DFT results

formula  symmetry  system  functional  computed VBM–CBM gap [eV]  expt.
β-gallium monoselenide  -  initialized in the P63/mmc phase  HSE06  1.65  band gap = 2.0 eV
CsCuO2  Cmcm, #63  -  LDA  0.73  -
zinc tin nitride (ZnSnN2)  R3m, #160  (0001) biaxial strain, ε = +2%  HSE06  0.00  -
SnGe3Si2N8  Pm  -  PBE  2.02  -
Ge3Si3N8  Pm, #6  (001) biaxial strain, ε = +1.5%  HSE06@PBE  4.54  -
Th2Ag  I4/mcm  on the lattice of Th2In  r2SCAN+D3(BJ)-ATM  0.00  unstrained Th2Ag (I4/mcm): band gap = 0 eV (a metal, no gap)
cubic LaAlO3  Pm-3m  +1.6% uniaxial strain along [111], other dimensions held  HSE06@PBE  5.10  unstrained LaAlO3 (perovskite): band gap = 5.6 eV (d-state bandgap)
MgGd2Ge2  P4/mbm  -  PBEsol  0.00  -